C2H9N11O8 in No. 15, at p = 1.5 GPa / r²SCAN+D3(BJ) / cell parameter a: 11.38 Å / b: 8.053 Å / calculated density: 2.052 g cm⁻³ / mean distance to the closest neighbouring atom: 1.142 Å / minimum first-shell distance around C: 1.310 Å / d_max from C to its first coordination shell: 1.368 Å [measured: C2H9N11O8 (C2/c): a = 11.892, b = 8.131, c = 13.038 Å (295 K, X-ray diffraction, on the paper's own axes)]
Ag2MnGeS4 in No. 82, ↑↑ spin arrangement / PBEsol / cell parameter a: 5.615 Å / c-axis length: 10.72 Å / calculated density: 4.632 g cm⁻³ / mean distance to the closest neighbouring atom: 2.321 Å
Ga5BN5P in No. 8 / r2SCAN / cell parameter a: 16.85 Å / b: 3.225 Å / c-axis length: 5.161 Å / calculated density: 5.452 g cm⁻³ / mean distance to the closest neighbouring atom: 1.861 Å / conventional unit-cell parameter β: 91.35 degrees
rhombohedral Bi2Te3, +0.8% uniaxial deformation along [0001] / HSE06+D3 / cell parameter a: 4.373 Å / c-axis length: 31.42 Å / calculated density: 7.666 g cm⁻³ / mean distance to the closest neighbouring atom: 3.086 Å / minimum first-shell distance around Te: 3.046 Å / d_max from Te to its first coordination shell: 3.245 Å [measured: unstrained Bi2Te3 (tellurobismuthite, R-3m): a = 4.385, c = 30.483 Å; unstrained Bi2Te3 (tetradymite, R-3m): density = 7.73 g/cm³]